Computed values

We ran DFT-LDA on MoSSe in P-6m2 and found that its calculated minimum vertical band gap is 0.974 eV.
We ran DFT-LDA on TaWCN in P3m1 and found that its density of states within about 0.2 eV of the Fermi energy is 0.102 states/eV per atom.
When Nb2MoRu9 in P4/mmm is calculated with optB88-vdW, the density of states within about 0.4 eV of the Fermi energy is 1.048 states/eV per atom.
When EuIr2In9 in P6/mmm is calculated with PBE+U, the average volume per atom is 25.1 Å³ per atom.
We ran Stillinger-Weber (force field) on CdZnSeTe in R3m (-0.8% biaxial strain in the (0001) plane) (remark: without LO-TO splitting) and found that its maximum zone-center phonon frequency (no LO-TO splitting) is 300 cm⁻¹.
We ran MACE-MPA-0 (machine-learned potential) on TiSi3C4 in P3m1 and found that its modulus of rigidity (Hill average) is 95.32 GPa, its isotropic Young's modulus in the Voigt–Reuss–Hill (VRH) scheme is 247.0 GPa, its stiffness matrix element C11 is 382.9 GPa, its stiffness matrix element C12 is 136.6 GPa, its stiffness matrix element C13 is 94.06 GPa and its stiffness matrix element C33 is 397.7 GPa.
We ran DFT-LDA on WO2 in Pa-3 and found that its calculated electronic band gap is 0.00 eV.
We ran DFT (PBE) on MgZnO2 in P3m1 (+2.4% uniaxial strain along [0001]) (remark: without LO-TO splitting) and found that its maximum zone-center phonon frequency (no LO-TO splitting) is 511 cm⁻¹.
When IrMn in C2/m (-1.5% biaxial strain in the (001) plane) is calculated with DFT (PBEsol), the magnetic moment per atom is 0.00 μ_B/atom.
We ran PBE+rVV10L on CdCl2-type CoCl2 (-0.8% uniaxial strain along [11-20]) and found that its magnetic moment per atom is 1.00 μ_B/atom.
When LaB6 in Pm-3m (at 2.5 GPa) is calculated with DFT (PBEsol), the cell length a is 4.112 Å, the ρ is 4.865 g/cm3, the mean nearest-neighbour distance is 1.837 Å, the shortest La–neighbor distance in the first coordination shell is 3.021 Å, the maximum distance from La to its first-shell neighbors is 3.021 Å and the volumetric change is -1.338 %. Experiment gives LaB6 (D2_1 (CaB6 type), Pm-3m) at ambient pressure a = 4.15 Å. Experiment gives LaB6 (Pm-3m) at ambient pressure a density of 4.717 g/cm³ (nominal MB6, borothermal reduction, pycnometry).
When RbV2O5 in Pmmn is calculated with HSE03, the calculated electronic band gap is 1.03 eV.
We ran DFT (r2SCAN) on ordered Ga0.5Al0.5N in P3m1 and found that its lowest zone-centre optic mode frequency (negative when imaginary) is 121.3 cm⁻¹, its average ε∞ is 4.761, its n∞ (orientational average) is 2.182 and its extraordinary minus ordinary refractive index is 0.033. Measurements on Ga0.5Al0.5N (alloy, P63mc) find an electronic permittivity of 4.4 (film, in the basal plane, infrared ellipsometry).
When ordered GaAs0.25P0.75 in P-43m is calculated with PBE+D4, the hole effective mass mh* harmonically averaged over directions is 0.175 m₀.
When K3MoI6 in Fm-3m is calculated with DFT (r2SCAN), the average electron effective mass is 0.59 m₀.
We ran PET-MAD-S 1.6 (machine-learned potential) on Ta4WTiC6 in C2/m (-2.4% biaxial strain in the (100) plane) and found that its average volume per atom is 10.5 Å³ per atom.
When Sr2HfGeO6 in Fm-3m is calculated with MACE-MPA-0+D3(BJ) (machine-learned potential) (remark: without LO-TO splitting), the maximum zone-center phonon frequency (no LO-TO splitting) is 804 cm⁻¹.
When La2RhZn in P4/mmm is calculated with DFT (PBE), the calculated electronic band gap is 0.00 eV.
We ran DFT (r2SCAN) on InGaAlP3 in Cm (-3% uniaxial strain along [010]) and found that its hole effective mass mh* harmonically averaged over directions is 0.286 m₀, its E_strained − E_unstrained is 8.143 meV per atom and its longitudinal stress in uniaxial tension (+) or compression (−) is -3.984 GPa.
When MgCdSn2Se4 in P2/m is calculated with DFT-LDA, the formation energy from the elements is -0.68 eV atom⁻¹.
We ran r²SCAN+D4 on ordered InSe0.75S0.25 in P3m1 and found that its hole effective mass mh* harmonically averaged over directions is 0.209 m₀.
We ran CHGNet 0.3.0+D3(BJ) (machine-learned potential) on In5Sc3N8 in Cmm2 (+1.5% biaxial strain in the (010) plane) and found that its E_strained − E_unstrained is 2.597 meV per atom and its mean in-plane stress σ∥ (positive = tensile) is 1.869 GPa.
When rhombohedral Bi in R-3m (+3% shear strain between [1-100] and [0001]) is calculated with revPBE+D3(BJ), the E_strained − E_unstrained is 2.755 meV per atom and the τ is 0.825 GPa.
When NbRu in P4/mmm (-1.2% uniaxial strain along [110]) is calculated with DFT (r2SCAN), the density of states within about 0.2 eV of the Fermi energy is 1.058 states/eV per atom and the mean magnitude of the group velocity on the Fermi surface is 5.025 10⁵ m/s.